DFT results

Co3Pd in P-3m1 by PBEsol => length of lattice vector a 2.560 angstrom, c lattice constant 32.67 angstrom, ρ 10.14 g/cm3, mean nearest-neighbour distance 2.474 angstrom
trigonal lanthanum yttrium oxide in #164, +1.2% biaxial strain in the (0001) plane by LDA => length of lattice vector a 3.807 angstrom, c lattice constant 11.41 angstrom, ρ 6.397 g/cm3, mean nearest-neighbour distance 2.323 angstrom, minimum first-shell distance around O 2.226 angstrom, maximum distance from O to its first-shell neighbors 2.846 angstrom
orthorhombic SiGe in #45, +3.6% biaxial strain in the (001) plane by PBEsol => length of lattice vector a 7.013 angstrom, b lattice parameter 7.014 angstrom, c lattice constant 6.640 angstrom, ρ 4.096 g/cm3, mean nearest-neighbour distance 2.415 angstrom, maximum distance from Si to its first-shell neighbors 2.479 angstrom
CsPdCoF5 in Imma by PBE+U => length of lattice vector a 6.699 angstrom, b lattice parameter 7.624 angstrom, c lattice constant 10.82 angstrom
PbZrBr6, sheet by r2SCAN => length of lattice vector a 7.302 angstrom, mean nearest-neighbour distance 2.691 angstrom, z_max − z_min of the atomic positions 3.099 angstrom, minimum first-shell distance around Pb 3.017 angstrom, maximum distance from Pb to its first-shell neighbors 3.017 angstrom
tetragonal Sr3HfTiO7 in #107, +1% biaxial strain in the (110) plane by r2SCAN => length of lattice vector a 4.025 angstrom, c lattice constant 20.78 angstrom, ρ 5.932 g/cm3, mean nearest-neighbour distance 2.145 angstrom, minimum first-shell distance around Hf 2.013 angstrom, maximum distance from Hf to its first-shell neighbors 2.111 angstrom
monoclinic Rb2AgPO4 in #11, at 3 GPa by PBEsol => length of lattice vector a 5.641 angstrom, b lattice parameter 5.649 angstrom, c lattice constant 7.756 angstrom, ρ 5.025 g/cm3, mean nearest-neighbour distance 1.940 angstrom, minimum first-shell distance around P 1.545 angstrom
hexagonal TiHfSi in #194 by PBEsol => length of lattice vector a 4.491 angstrom, c lattice constant 5.574 angstrom, ρ 8.679 g/cm3, mean nearest-neighbour distance 2.658 angstrom, minimum first-shell distance around Hf 2.787 angstrom, maximum distance from Hf to its first-shell neighbors 2.944 angstrom
monoclinic TaNb4N5 in #12, at 10 GPa by r2SCAN => length of lattice vector a 10.32 angstrom, b lattice parameter 3.036 angstrom, c lattice constant 7.673 angstrom, ρ 9.840 g/cm3, mean nearest-neighbour distance 2.145 angstrom, minimum first-shell distance around Nb 2.158 angstrom
orthorhombic Si2GeSn in #25, +3% uniaxial strain along [001] by PBEsol => length of lattice vector a 4.018 angstrom, b lattice parameter 4.043 angstrom, c lattice constant 5.957 angstrom, ρ 4.247 g/cm3, mean nearest-neighbour distance 2.457 angstrom, minimum first-shell distance around Sn 2.578 angstrom
monoclinic GeSi3O8 in #5, -1.5% uniaxial strain along [010] by PBEsol => length of lattice vector a 7.126 angstrom, b lattice parameter 7.003 angstrom, c lattice constant 7.005 angstrom, ρ 2.706 g/cm3, mean nearest-neighbour distance 1.634 angstrom, minimum first-shell distance around Ge 1.741 angstrom
tetragonal WPt3 in #139, -2.25% biaxial strain in the (001) plane by PBE => length of lattice vector a 3.831 angstrom, c lattice constant 8.290 angstrom, ρ 21.00 g/cm3, mean nearest-neighbour distance 2.709 angstrom, minimum first-shell distance around W 2.709 angstrom, maximum distance from W to its first-shell neighbors 2.822 angstrom
Nb5Ge3 in I4/mcm, -1% biaxial strain in the (001) plane by r2SCAN => length of lattice vector a 6.616 angstrom, c lattice constant 12.12 angstrom, ρ 8.546 g/cm3, mean nearest-neighbour distance 2.616 angstrom, minimum first-shell distance around Nb 2.577 angstrom, maximum distance from Nb to its first-shell neighbors 3.205 angstrom; vs experimental value: unstrained Nb5Ge3 (W5Si3 type, I4/mcm): density 8.55 g/cm³ (X-ray density); unstrained Nb5Ge3 (α, Mo5Si3 type, I4/mcm): a = 10.148, c = 5.152 Å
Na3H6TaO7 in R3, +1.6% biaxial strain in the (0001) plane by PBE => length of lattice vector a 8.890 angstrom, c lattice constant 7.886 angstrom, ρ 3.397 g/cm3, mean nearest-neighbour distance 1.468 angstrom, minimum first-shell distance around Na 2.357 angstrom, maximum distance from Na to its first-shell neighbors 2.579 angstrom
rhombohedral BePbSTe in #160, -2.4% uniaxial strain along [11-20] by rev-vdW-DF2 => length of lattice vector a 3.442 angstrom, c lattice constant 27.55 angstrom, ρ 6.773 g/cm3, mean nearest-neighbour distance 2.366 angstrom, minimum first-shell distance around Pb 2.816 angstrom, maximum distance from Pb to its first-shell neighbors 2.816 angstrom
LiCH3O3 in Pna21, at 4 GPa by r2SCAN+D3(BJ) (remark: doubtful) => length of lattice vector a 9.710 angstrom; vs experimental value: LiCH3O3 (Pna21): a = 9.974, b = 6.41, c = 4.833 Å (single crystal, 110 K, high-resolution single-crystal X-ray diffraction, on the paper's own axes)
tetragonal Ba2ZrTiO6 in #123 by PBEsol => length of lattice vector a 5.750 angstrom, c lattice constant 4.102 angstrom, ρ 6.242 g/cm3, mean nearest-neighbour distance 2.174 angstrom
CdSnP2 in R3m by PBEsol => length of lattice vector a 4.160 angstrom, c lattice constant 20.17 angstrom, ρ 4.829 g/cm3, mean nearest-neighbour distance 2.499 angstrom; vs experimental value: CdSnP2 (chalcopyrite, I-42d): density 4.85 g/cm³ (298 K, X-ray)
hexagonal Na6MnTe4 in #186, spins alternating (0001) planes by PBEsol => length of lattice vector a 9.987 angstrom, c lattice constant 7.574 angstrom, ρ 3.570 g/cm3, mean nearest-neighbour distance 2.910 angstrom; vs experimental value: Na6MnTe4 (P63mc): a = 10.14, c = 7.748 Å
Nb3TaO8 in C222, at 8 GPa by r2SCAN => length of lattice vector a 5.639 angstrom, b lattice parameter 8.615 angstrom, c lattice constant 5.653 angstrom, ρ 7.107 g/cm3, mean nearest-neighbour distance 1.978 angstrom, minimum first-shell distance around O 1.944 angstrom
CaZrPd2Pb in Cmmm, at 1 GPa by PBEsol => length of lattice vector a 10.54 angstrom, b lattice parameter 11.02 angstrom, c lattice constant 3.511 angstrom, ρ 8.980 g/cm3, mean nearest-neighbour distance 2.790 angstrom, minimum first-shell distance around Pb 2.997 angstrom
tetragonal CdGeO2 in #99, at 1 GPa by r2SCAN+rVV10 => length of lattice vector a 3.679 angstrom, c lattice constant 3.979 angstrom, ρ 6.694 g/cm3, mean nearest-neighbour distance 2.066 angstrom
tetragonal CsBrF in #139, -0.75% biaxial strain in the (001) plane by PBEsol => length of lattice vector a 4.247 angstrom, c lattice constant 19.67 angstrom, ρ 4.341 g/cm3, mean nearest-neighbour distance 2.575 angstrom, minimum first-shell distance around F 2.425 angstrom, maximum distance from F to its first-shell neighbors 2.425 angstrom
monoclinic ZrHfSi2 in #11 by PBEsol => length of lattice vector a 5.240 angstrom, b lattice parameter 3.766 angstrom, c lattice constant 6.884 angstrom, ρ 7.969 g/cm3, mean nearest-neighbour distance 2.577 angstrom, interaxial angle β in the conventional cell 90.20 deg
rhombohedral MgZnHg6SeSTe6 in #160, -1.5% biaxial strain in the (0001) plane by PBEsol => length of lattice vector a 8.787 angstrom, c lattice constant 22.18 angstrom, ρ 7.290 g/cm3, mean nearest-neighbour distance 2.623 angstrom, minimum first-shell distance around S 2.336 angstrom, maximum distance from S to its first-shell neighbors 2.630 angstrom
monoclinic In3GaN4 in #8 by LDA => length of lattice vector a 12.57 angstrom, b lattice parameter 3.412 angstrom, c lattice constant 5.928 angstrom, ρ 6.951 g/cm3, mean nearest-neighbour distance 2.032 angstrom, interaxial angle β in the conventional cell 117.9 deg
orthorhombic TaNb3N4 in #47 by PBEsol => length of lattice vector a 3.096 angstrom, b lattice parameter 4.380 angstrom, c lattice constant 6.193 angstrom, ρ 10.20 g/cm3, mean nearest-neighbour distance 2.176 angstrom
CuBr-IV in P4/nmm by PBE+D3(BJ) => length of lattice vector a 3.794 angstrom, ρ 5.766 g/cm3, mean nearest-neighbour distance 2.506 angstrom, minimum first-shell distance around Cu 2.506 angstrom, maximum distance from Cu to its first-shell neighbors 2.682 angstrom; vs experimental value: CuBr (sphalerite, F-43m): density 5.26 g/cm³ (shock-synthesized, metastable contracted cell)
tetragonal PbZnO2 in #99 by rev-vdW-DF2 => length of lattice vector a 4.009 angstrom, c lattice constant 4.073 angstrom, ρ 7.726 g/cm3, mean nearest-neighbour distance 2.118 angstrom, minimum first-shell distance around O 2.033 angstrom, maximum distance from O to its first-shell neighbors 2.033 angstrom
tetragonal CdSn2ZnO4 in #129 by PBE+D3(BJ) => length of lattice vector a 3.949 angstrom, c lattice constant 15.93 angstrom, ρ 6.407 g/cm3, mean nearest-neighbour distance 2.155 angstrom
tetragonal Nb5CrRu10C4 in #83 by PBE => length of lattice vector a 9.541 angstrom, c lattice constant 2.889 angstrom
rhombohedral BiAlO3, +1.2% uniaxial strain along [0001] by PBEsol => length of lattice vector a 5.367 angstrom, c lattice constant 13.46 angstrom, ρ 8.429 g/cm3, mean nearest-neighbour distance 1.972 angstrom, minimum first-shell distance around O 1.886 angstrom, mean lateral strain ε_lat -0.140 %; vs experimental value: unstrained BiAlO3 (R3c): a = 5.375, c = 13.391 Å (powder); unstrained BiAlO3 (perovskite, R3c): density 8.201 g/cm³ (from unit-cell volume)